Within GW (G0W0@PBE), GaBP2 in P3m1 is found to have a theoretical minimum direct band gap of 1.790 eV. Within GW (G0W0@PBE), BaAlSiH in P3m1 is found to have a theoretical minimum direct band gap of 1.643 eV. Within HSE06@PBE, B2NP in P-4m2, no. 115 (+0.5% axial strain in the [001] direction) is found to have a theoretical minimum direct band gap of 1.390 eV. When CsH (Fm-3m) is measured, the band gap is 4.4 eV (at zero pressure). Within GW (G0W0@PBE), rock-salt CsH is found to have a theoretical minimum direct band gap of 4.197 eV. When ZrO2 (tetragonal, P42/nmc) is measured, the smallest direct gap is 5.87 eV (film, nanostructure, 5 nm layers in Al2O3 nanolaminate, Al2O3 absorption subtracted, optical transmission and reflection). Within HSE06@PBE, t-ZrO2 (+2% axial strain in the [110] direction) is found to have a theoretical minimum direct band gap of 6.020 eV. Measurements on CaSe (NaCl structure, Fm-3m) find a smallest direct gap of 4.9 eV (2 K, at X). Within HSE06@PBE, CaSe in P6_3/mmc, no. 194 is found to have a theoretical minimum direct band gap of 3.406 eV. Experimentally, BeTe (zinc blende, F-43m) has a smallest direct gap of 4.1 eV (300 K, optical reflection). Within PBE+D3(BJ), wurtzite BeTe in P6_3mc, no. 186 is found to have a theoretical minimum direct band gap of 2.954 eV. Experimentally, NaF (Fm-3m) at ambient pressure has a band gap of 11.5 eV (approximate). rock-salt NaF in Fm-3m (at 6 GPa) was studied in GW (G0W0@PBE), where its theoretical minimum direct band gap equals 11.37 eV. ScGaAlN3 in P3m1, no. 156 was studied in GW (G0W0@PBE), where its theoretical minimum direct band gap equals 3.303 eV. Experiment gives ZnIn2Se4 (I-4) a smallest direct gap of 1.82 eV (thiogallate, 300 K, optical). Within HSE06@PBE, ZnIn2Se4 in I-4 is found to have a theoretical minimum direct band gap of 1.784 eV. When unstrained SnS2 (CdI2 type (C6), P-3m1) is measured, the smallest direct gap is 2.88 eV (direct transition, optical absorption). 1T-SnS2 (-1.5% biaxial (0001) strain at constant perpendicular cell length) was studied in r2SCAN+D3(BJ), where its theoretical minimum direct band gap equals 2.275 eV. In experiments on ZnTe (zincblende, F-43m) at ambient pressure, the band gap is 2.28 eV (300 K). zinc-blende ZnTe (at 2 GPa) was studied in LDA, where its theoretical minimum direct band gap equals 1.512 eV. When unstrained AlAs (F-43m) is measured, the smallest direct gap is 3.0 eV (approximate). zinc-blende AlAs in F-43m (+1% uniaxial strain along [111]) was studied in HSE06@PBE, where its theoretical minimum direct band gap equals 2.714 eV. In the lab, SiC (3C, F-43m) shows a smallest direct gap of 6.0 eV (298 K). Within RPBE, moissanite-6H (SiC) (relaxed from P63mc polymorph 1) is found to have a theoretical minimum direct band gap of 3.138 eV. Experimentally, KNa2Sb (Fm-3m) has a band gap of 1.0 eV (cubic, p-type photocathode). Within LDA, KNa2Sb in Fm-3m, no. 225 is found to have a theoretical minimum direct band gap of 0.917 eV. Experimentally, RbBr (Fm-3m) has a band gap of 7.4 eV (rocksalt). Within GW (G0W0@PBE), rock-salt RbBr in Fm-3m is found to have a theoretical minimum direct band gap of 7.004 eV. perovskite KZnF3 in Pm-3m (at 6 GPa) was studied in PW91, where its theoretical minimum direct band gap equals 5.929 eV. NaAsCO in R3m, no. 160 was studied in MS2, where its theoretical minimum direct band gap equals 3.236 eV. Experiment gives unstrained ZnSe (cubic, F-43m) a band gap of 2.67 eV (300 K). Within PBEsol, zinc-blende ZnSe in F-43m, no. 216 ((001) in-plane biaxial strain of +1.6%) is found to have a theoretical minimum direct band gap of 1.099 eV. Within LDA, antifluorite Na2Te (at 3 GPa) is found to have a theoretical minimum direct band gap of 2.512 eV. Experimentally, BN (hexagonal (h-BN), P63/mmc) has a smallest direct gap of 6.4 eV (film, 300 K, photocurrent spectroscopy). BN in F-43m, no. 216 (at 4 GPa) was studied in PBE, where its theoretical minimum direct band gap equals 8.904 eV. As measured, GaN (P63mc) has a band gap of 3.39 eV (bulk). Within PBE0, wurtzite GaN in P63mc is found to have a theoretical minimum direct band gap of 3.946 eV. Within HSE06@PBE, sinoite (Si2N2O) (at 8 GPa) is found to have a theoretical minimum direct band gap of 7.167 eV. Within PBE0, KYO2 in R-3m, no. 166 (same cell size and shape as KLaO2) is found to have a theoretical minimum direct band gap of 5.520 eV. In experiments on AgZnPS4 (Pna21), the band gap is 2.76 eV (powder, optical gap). AgZnPS4 in I-4, no. 82 was studied in SCAN, where its theoretical minimum direct band gap equals 2.727 eV. In experiments on SrS (Fm-3m), the smallest direct gap is 4.83 eV (NaCl type, single crystal, 2 K, direct gap at X point). rock-salt SrS was studied in PBEsol, where its theoretical minimum direct band gap equals 2.762 eV. As measured, unstrained BaF2 (fluorite, Fm-3m) has a smallest direct gap of 11.0 eV (single crystal, Γ15-Γ1 interband transition, above exciton peak, reflection spectra). Within RPBE, BaF2 in Fm-3m, no. 225 (same cell size and shape as PbF2) is found to have a theoretical minimum direct band gap of 7.343 eV. CuAu-I GaAlAs2 was studied in PBEsol, where its theoretical minimum direct band gap equals 1.004 eV. In the lab, unstrained BAs (zinc blende, F-43m) shows a smallest direct gap of 4.12 eV (300 K, spectroscopic ellipsometry). Within PBEsol, cubic BAs (+1.2% axial strain in the [111] direction) is found to have a theoretical minimum direct band gap of 3.034 eV. Experimentally, unstrained GaSb (cubic, F-43m) has a band gap of 0.72 eV (300 K). zinc-blende GaSb (-1% axial strain in the [001] direction) was studied in PBE0, where its theoretical minimum direct band gap equals 1.616 eV. Within HSE06@PBE, CaC2 in I4/mmm (at 15 GPa) is found to have a theoretical minimum direct band gap of 3.092 eV. Within PBEsol, AlB3N4 in P-4m2, no. 115 ((100) in-plane biaxial strain of -2.25%) is found to have a theoretical minimum direct band gap of 2.986 eV.